{"compound": "HgCd₂Te₃", "space_group": "C222", "system": "+3% equibiaxial strain in (001)", "method": "PBE", "strain energy [meV atom⁻¹]": 6.513, "average in-plane stress (tensile positive) [GPa]": 0.987}
{"compound": "BeCo₂Ti", "space_group": "Fm3̄m", "method": "PBE", "Poisson's ratio (Hill)": 0.270, "v_L (polycrystal) [km/s]": 7.033, "S-wave velocity of the polycrystalline material [km/s]": 3.948, "θ_D from the mean sound velocity [K]": 590.3}
{"compound": "epsilon-molybdenum(VI) oxide", "system": "under uniaxial strain of +0.8% in the [010] direction", "method": "rVV10", "lowest zone-center optical phonon frequency (negative if imaginary) [cm⁻¹]": 93.22}
{"compound": "zinc-blende ZnS", "system": "+3% [110]/[001] shear strain", "method": "WC", "strain energy [meV atom⁻¹]": 2.329, "σ_shear [GPa]": 1.381}
{"compound": "hcp cadmium metal", "space_group": "P6₃/mmc", "system": "at 4 GPa", "experimental value": "Cd (P63/mmc) at ambient pressure: volume 21.59 Å³/atom (diffraction)", "method": "PBEsol", "atomic volume [Å³/atom]": 20}
{"compound": "ordered VS₀.₅Se₁.₅", "space_group": "P3m1", "system": "+1% equibiaxial strain in (0001)", "method": "optB86b-vdW", "net magnetization [μ_B/atom]": 0.3}
{"compound": "ordered Al₀.₅Ga₁.₅NSb", "space_group": "Cm", "method": "PBEsol", "theoretical density [g/cm³]": 5.864, "average nearest-neighbor distance [Å]": 2.140, "lattice parameter along the a axis [Å]": 11.77, "b lattice parameter [Å]": 3.090, "cell parameter along the c axis [Å]": 9.015, "β (conventional cell) [degrees]": 118.7}
{"compound": "3R-MoSSe", "system": "-1% equibiaxial strain in (0001)", "method": "GFN1-xTB (tight binding)", "remark": "doubtful: it relaxed to a cell whose proportions differ from the given one's by over 8%", "atomic volume [Å³/atom]": 18}